compound & symmetry & case & functional & remark & result & experimental value \\
\hline
Ge2BC2 & I4/mmm & - & PBEsol & - & electronic DOS in a window of about ±0.2 eV centered on the Fermi energy 0.148 states/eV per atom & - \\
AlB2PAs2 & P3m1 & - & r2SCAN & - & effective mass of electrons 0.36 m_0 & - \\
ZrTi3O8 & Cm & +2.4% biaxial strain in the (100) plane, other dimensions held & PBE & - & total energy per atom referenced to zero strain 15.76 meV/atom; mean in-plane stress σ∥ (positive = tensile) 7.602 GPa & - \\
cubic perovskite lead metastannate & Pm-3m & - & GW (G0W0 from PBEsol) & - & calculated E_gap 2.17 eV & PbSnO3 (Fd-3m): band gap 2.8 eV (powder, UV-vis diffuse reflectance) \\
W3GeSi5 & Cm & - & PBEsol & - & calculated E_gap 0.00 eV & - \\
titanium orthosilicate & Cmmm & +3% biaxial strain in the (001) plane & PBEsol & - & total energy per atom referenced to zero strain 20.39 meV/atom; mean in-plane stress σ∥ (positive = tensile) 11.35 GPa & - \\
chromium ferrite & Imma & - & PBE+U & - & calculated gap between occupied and unoccupied bands at the sampled k-points (may overestimate the band gap, reported as 0 below 0.1 eV) 1.57 eV & - \\
NaYZr2O6 & Amm2 & at 6 GPa & PBE & - & cell parameter a 8.203 Å; unit-cell parameter b 5.673 Å; c-axis lattice parameter 5.861 Å; theoretical density 4.753 g/cc; average nearest-neighbor distance 2.078 Å; minimum first-shell coordination distance d_min of Na 2.410 Å & - \\
W2AgPt & Pmm2 & - & PBEsol & - & formation energy 0.20 eV atom⁻¹ & - \\
HfSn3Se8 & P1 & - & PBEsol & - & formation energy -0.44 eV atom⁻¹ & - \\
HgMg4S3Se2 & R3m & - & MACE-MPA-0 (machine-learned potential) & - & formation energy -1.11 eV atom⁻¹ & - \\
HfSnSi2O8 & P2 & - & r2SCAN & - & effective mass of electrons 0.49 m_0 & - \\
InGa2AlSe6 & R3 & -1.6% biaxial strain in the (0001) plane & optB88-vdW & - & calculated E_gap 0.00 eV & - \\
Fe2Ni & I4/mmm & started as Fmmm & PBE & - & theoretical density 8.193 g/cc; average nearest-neighbor distance 2.502 Å; cell parameter a 2.502 Å; c-axis lattice parameter 11.03 Å; min. NN distance for Ni 2.502 Å & - \\
PbGa2O4 & Cc & -1.5% biaxial strain in the (001) plane & LDA & - & calculated E_gap 3.34 eV & - \\
NaCuH2O2 & Pm & - & PBEsol & - & formation energy -0.95 eV atom⁻¹ & - \\
cubic LaAlO3 & Pm-3m & -1.5% biaxial strain in the (001) plane & PBEsol & - & total energy per atom referenced to zero strain 6.397 meV/atom; mean in-plane stress σ∥ (positive = tensile) -6.429 GPa & - \\
In2SbAs & P-4m2 & - & PBE & - & V/N 33.0 A^3/atom & - \\
PbSb2S2Te2 & R-3m & - & LDA & - & bulk elastic modulus 50 GPa & - \\
calcite-type vanadium borate & R-3c & - & CHGNet 0.3.0 (machine-learned potential) & - & V/N 9.4 A^3/atom & volume 8.64 Å³/atom (diffraction) \\
BaNiGeO4 & P2_12_12_1 & - & r2SCAN & - & total magnetic moment per atom 0.00 Bohr magnetons per atom & - \\
Ga4PSb2As & Pm & - & MACE-MPA-0 (machine-learned potential) & without LO-TO splitting & highest optical phonon frequency at Γ 328 cm⁻¹ & - \\
AlIn2GaO6 & R3 & - & AM05 & - & calculated lowest direct bandgap 2.140 eV & - \\
GeSi2 & Imm2 & +1.6% biaxial strain in the (001) plane, other dimensions held & PET-OMAD-S (machine-learned potential) & - & total energy per atom referenced to zero strain 5.909 meV/atom; mean in-plane stress σ∥ (positive = tensile) 2.745 GPa & - \\